Q: What does r2SCAN+rVV10, from the optical spectrum give for orthorhombic ThSn₂ (space group Cmcm)?
A: The ω_p,intra is 3.10 eV.

Q: What does r2SCAN, from the optical spectrum give for orthorhombic KBi (space group Imma)?
A: The ω_p,intra is 3.05 eV.

Task: estimate the PBEsol, from the optical spectrum result for Ca2MgTl3 (space group P4/mmm) (wavelength: 300, thickness: 10).
Answer: ω_p,intra 6.45 eV

Q: What does r2SCAN, from the optical spectrum give for cubic Mo₃Tc (space group Fm3̄m) (wavelength: 633, thickness: 10)?
A: The ω_p,intra is 7.98 eV.

Q: What does r2SCAN, from the optical spectrum give for orthorhombic SrCaCu₂O₄ (space group Amm2)?
A: The ω_p,intra is 3.24 eV.

Q: What does r2SCAN+rVV10, from the optical spectrum give for tetragonal PdPtBi₄ (space group P4/mmm)?
A: The ω_p,intra is 5.64 eV.

Q: What does r2SCAN, from the optical spectrum give for rhombohedral Ga₆PbSi₄ (space group R3̄c)?
A: The ω_p,intra is 4.99 eV.

Q: What does PBEsol, from the optical spectrum give for tetragonal Li₂In₃ (space group P4/mmm) (wavelength: 532, thickness: 10)?
A: The ω_p,intra is 6.62 eV.

Task: estimate the PBEsol, from the optical spectrum result for tetragonal Au₂Ga₂Te (space group I4/mmm) (wavelength: 633, thickness: 10).
Answer: ω_p,intra 7.06 eV

Q: What does r2SCAN, from the optical spectrum give for tetragonal Ag₂₈O₉ (space group P4̄2m) (wavelength: 555, thickness: 200)?
A: The ω_p,intra is 2.35 eV.

Task: estimate the r2SCAN, from the optical spectrum result for hexagonal KAu₅ (space group P6/mmm).
Answer: ω_p,intra 5.58 eV

Q: What does r2SCAN+rVV10, from the optical spectrum give for Hf2HgB2Te (space group P-3m1)?
A: The ω_p,intra is 4.44 eV.

Task: estimate the r2SCAN, from the optical spectrum result for tetragonal BaIn₄ (space group I4/mmm).
Answer: ω_p,intra 4.02 eV

Q: What does r2SCAN, from the optical spectrum give for tetragonal Nb₄Mo₁₁ (space group I4/m)?
A: The ω_p,intra is 6.87 eV.

Q: What does PBE, from the optical spectrum give for tetragonal Sc₂Nb₃ (space group I4/mmm) (wavelength: 633, thickness: 10)?
A: The ω_p,intra is 4.80 eV.

Task: estimate the r2SCAN, from the optical spectrum result for tetragonal ZrSiS (space group P4/nmm).
Answer: ω_p,intra 2.59 eV
As measured, it has a plasma energy of 1.08 eV (along c, 295 K, polarised reflectivity).

Task: estimate the r2SCAN+rVV10, from the optical spectrum result for tetragonal CsIr₂As₂ (space group I4/mmm).
Answer: ω_p,intra 3.36 eV

Task: estimate the r2SCAN, from the optical spectrum result for Mg4HfAl3B4 (space group P3m1).
Answer: ω_p,intra 6.06 eV

Task: estimate the r2SCAN, from the optical spectrum result for cubic LiSnSb (space group F4̄3m).
Answer: ω_p,intra 2.21 eV

Q: What does r2SCAN+rVV10, from the optical spectrum give for orthorhombic AcTe₂S (space group Cmcm)?
A: The ω_p,intra is 6.40 eV.

Q: What does r2SCAN+rVV10, from the optical spectrum give for orthorhombic NbMo₂Si₆ (space group Fmmm)?
A: The ω_p,intra is 3.41 eV.

Task: estimate the r2SCAN+rVV10, from the optical spectrum result for tetragonal NaZn₂Bi₂ (space group I4/mmm).
Answer: ω_p,intra 4.90 eV

Q: What does r2SCAN+rVV10, from the optical spectrum give for monoclinic BaPt₂Bi₂ (space group P2₁/m)?
A: The ω_p,intra is 3.76 eV.

Task: estimate the r2SCAN+rVV10, from the optical spectrum result for hexagonal TlBiZr₂Cl₄ (space group P6̄m2).
Answer: ω_p,intra 4.86 eV

Task: estimate the PBEsol, from the optical spectrum result for trigonal Pd₂B (space group P3̄m1) (wavelength: 633, thickness: 10).
Answer: ω_p,intra 6.77 eV

Q: What does r2SCAN, from the optical spectrum give for rhombohedral Li₅Hg₃ (space group R3̄m)?
A: The ω_p,intra is 5.94 eV.

Task: estimate the r2SCAN, from the optical spectrum result for hexagonal Li₃Ge (space group P6₃/mmc).
Answer: ω_p,intra 4.26 eV

Q: What does r2SCAN, from the optical spectrum give for triclinic Ba₂N₃ (space group P1̄) (wavelength: 633, thickness: 10)?
A: The ω_p,intra is 3.51 eV.

Q: What does r2SCAN+rVV10, from the optical spectrum give for Ti₂PbC MAX phase?
A: The ω_p,intra is 4.50 eV.

Q: What does r2SCAN, from the optical spectrum give for Nb2PtAl (space group Fm-3m)?
A: The ω_p,intra is 4.78 eV.

Task: estimate the r2SCAN+rVV10, from the optical spectrum result for tetragonal LuHCl (space group P4/nmm).
Answer: ω_p,intra 3.24 eV

Q: What does PBEsol, from the optical spectrum give for orthorhombic LiMoO₃ (space group Pnma) (wavelength: 633, thickness: 10)?
A: The ω_p,intra is 4.79 eV.